DFT results

Compound, Symmetry, Case, Theory, Remark, Result, expt.
TiTaO₄ (110), "I4₁md, tetragonal", 4.8 Å film, PET-OMat-S (machine-learned potential), -, specific surface energy 1.0 J/m², -
Ga₃PSb₂ (010), "Imm2, orthorhombic", 19.0 Å film, DFT (PBE), -, ⟨dNN⟩ 2.490 angstrom; vertical distance between the film's topmost and bottommost nuclei 17.37 angstrom; minimum atomic pair distance r_min 2.362 angstrom, -
GaInO3, R-3, "(0001) surface, 18.8 Å film", DFT (PBEsol), -, ⟨dNN⟩ 1.986 angstrom; vertical distance between the film's topmost and bottommost nuclei 16.70 angstrom; minimum atomic pair distance r_min 1.919 angstrom, -
InScAl₂O₆, "P2₁/c, monoclinic", -, HSE06 hybrid DFT, -, calculated Eg 4.3 eV, -
FePt₂Hg, "P4/mmm, tetragonal", -, SevenNet-0 (machine-learned potential), -, B0 131 GPa, -
CdZnTe₂ (010), "Cm, monoclinic", 11.1 Å film, DFT (PBE), -, VBM depth below vacuum 5.2 eV, -
WMo3S7Se, P3m1, -, DFT (PBE), -, calculated widest gap in the density of states around EF 0.627 eV; calculated electronic gap between occupied and empty levels 0.627 eV, -
Mg₂CdCuZn₄O₈, "Pm, monoclinic", -, SevenNet-0 (machine-learned potential), -, isotropic aggregate VS 2.541 km s⁻¹; elastic-constant Debye temperature TD 365.1 K, -
In4Se3S, P3m1, "neutral Se interstitial, 32-atom cell", PBE0@PBE, -, calculated widest gap in the density of states around EF 1.679 eV; calculated electronic gap between occupied and empty levels 1.679 eV, -
L12 PdAu₃, "Pm3̄m, cubic", "neutral Au-on-Pd antisite defect (AuPd), 32-atom cell, Au-rich", MACE-MPA-0 (machine-learned potential), -, formation enthalpy 0.0 eV, -
MgCd2SeTe2, P3m1, "As substituting for Te (next to 4 Cd), 1 in 8", DFT-LDA, doubtful, net spin magnetization integrated over the cell 0.000 μ_B; max. atomic spin moment ms 0.000 μ_B, -
Hf₃Ti₂SiC₆, "P31m, trigonal", -, PET-OMAD-S (machine-learned potential), -, B0 184 GPa, -
K₄ZnP₂ (112̄0), "R3̄m, rhombohedral", 5.6 Å film, DFT (PBE), -, calculated Eg 1.0 eV, -
Al2AsSb, R3m, "neutral Al-on-As antisite, 28-atom cell", r2SCAN meta-GGA, "doubtful: the moment doesn't fit the electron count, so bands are partly filled on this k-mesh", net spin magnetization integrated over the cell 1.166 μ_B; max. atomic spin moment ms 0.086 μ_B, -
Cs₂AgInCl₆ double perovskite, "Fm3̄m, cubic", -, r2SCAN meta-GGA, -, mean atomic volume 29 Å³ per atom, "volume = 28.68 Å³/atom (213 K, diffraction)"
RuCuAl, "F4̄3m, cubic", -, r2SCAN meta-GGA, -, formation enthalpy 0.2 eV/atom, -
HfTa2C3, I4/mmm, -, DFT (PBEsol), -, formation enthalpy -0.8 eV/atom, -
HfSnO₄ (100), "Cmmm, orthorhombic", 6.8 Å film, DFT-LDA, doubtful: it includes the strain energy of another functional's geometry, specific surface energy 1.1 J/m², -
half-Heusler TiNiSi, -, -, DFT (PBE), -, electron effective mass m* 0.89 m_0, -
ScHf₄N₅ (001), "I4/m, tetragonal", 9.0 Å film, DFT (PBE), -, mean density of states in a window of roughly ±0.2 eV centred on EF 0.309 states/eV per atom, -
molybdomenite (PbSeO₃), -, "nanosheet, 2 layers", rVV10, -, electron effective mass m* 0.56 m_0, -
cubic perovskite RbZnF3, Pm-3m, -, r2SCAN+D4, -, calculated widest gap in the density of states around EF 4.659 eV; calculated electronic gap between occupied and empty levels 4.659 eV, -
PtZn₂, "Fm3̄m, cubic", -, DFT (PBE), -, a 5.961 angstrom, -
NbSiAs (100), "P4/nmm, tetragonal", 10.5 Å film, r2SCAN meta-GGA, -, calculated Eg 0.0 eV, "bulk NbSiAs (PbFCl type, P4/nmm): band gap = 0 eV (a metal, no gap)"